First-principles data

[DFT-LDA] In4BiSb3 (I4mm): average DOS within approximately ±0.2 eV of the Fermi level = 0.272 states/eV per atom
[PBEsol+SOC] β-ErH2 (Fm-3m), +1% biaxial strain in the (110) plane: average DOS within approximately ±0.2 eV of the Fermi level = 1.894 states/eV per atom, largest on-site spin moment = 2.381 μB, largest single-atom μ_orb (magnitude) = 3.400 μB [lab value: unstrained ErH2 (Fm-3m): ordered moment = 2.75 μB (powder, for Er, 166Er Mössbauer hyperfine field)]
[optB88-vdW] Ni2AuIn3 (Cmmm): average DOS within approximately ±0.2 eV of the Fermi level = 0.519 states/eV per atom
[HSE06 hybrid DFT] In3TeSeS (P3m1) (remark: doubtful): average DOS within approximately ±0.2 eV of the Fermi level = 0.402 states/eV per atom
[DFT (PBEsol)] Ba2N (P4/nmm): average DOS within approximately ±0.2 eV of the Fermi level = 0.572 states/eV per atom, orientationally averaged unscreened plasma frequency = 2.283 eV, basal-plane Drude plasma energy ħω_p = 2.732 eV, ħω_p,c = 0.842 eV, product of resistivity and electron mean free path, averaged over directions = 39.64 10⁻¹⁶ Ω m², ρλ perpendicular to the c-axis = 27.74 10⁻¹⁶ Ω m²
[r2SCAN meta-GGA] SiSn (P3m1): average DOS within approximately ±0.2 eV of the Fermi level = 0.151 states/eV per atom
[r2SCAN meta-GGA] L12 PdCu3 (Pm-3m), at 4.5 GPa: average DOS within approximately ±0.2 eV of the Fermi level = 0.358 states/eV per atom, ⟨vF⟩ = 7.407 10⁵ m/s
[HSEsol] In2PdNi (P4/mmm), strained +4.5% in shear between [001] and [100]: average DOS within approximately ±0.2 eV of the Fermi level = 0.310 states/eV per atom, ⟨vF⟩ = 9.707 10⁵ m/s, strain-induced change in total energy = 6.832 meV/atom, shear component of the stress tensor = 2.901 GPa
[HSE06 hybrid DFT] TiNb2Si2 (P4/mbm): average DOS within approximately ±0.2 eV of the Fermi level = 0.202 states/eV per atom
[r2SCAN+SOC] Ti3C2 (P-3m1), at the lattice parameters of Zr3C2 (remark: doubtful: a control may not isolate what it is meant to, or may not be quite as described): average DOS within approximately ±0.2 eV of the Fermi level = 0.625 states/eV per atom
[r2SCAN+D3(BJ)-ATM] LaTi2Zn (P4/mmm), at the lattice parameters of LaSc2Zn (remark: doubtful): average DOS within approximately ±0.2 eV of the Fermi level = 1.323 states/eV per atom
[HSE06 hybrid DFT] ScNi2Si2 (I4/mmm): average DOS within approximately ±0.2 eV of the Fermi level = 0.460 states/eV per atom
[r2SCAN+SOC] Zr2AgCd (P4/mmm), at the lattice parameters of Zr2AgZn (remark: doubtful): average DOS within approximately ±0.2 eV of the Fermi level = 1.084 states/eV per atom
[DFT (PBEsol)] NbVAl (Imma): average DOS within approximately ±0.2 eV of the Fermi level = 0.932 states/eV per atom, shear modulus (VRH average) = 78.69 GPa, Young's modulus (Voigt–Reuss–Hill average) = 204.5 GPa, orientationally averaged unscreened plasma frequency = 3.942 eV, product of resistivity and electron mean free path, averaged over directions = 10.33 10⁻¹⁶ Ω m², Voigt-Reuss-Hill Poisson ratio ν_VRH = 0.299
[r2SCAN meta-GGA] PdAgO2 (Pmmm), (001) biaxial strain, ε = +1%: average DOS within approximately ±0.2 eV of the Fermi level = 0.384 states/eV per atom, ⟨vF⟩ = 3.462 10⁵ m/s, strain-induced change in total energy = 1.293 meV/atom, mean biaxial stress (tension positive) = 1.555 GPa
[AM05] Nb2Cu (I4/mcm): average DOS within approximately ±0.2 eV of the Fermi level = 0.883 states/eV per atom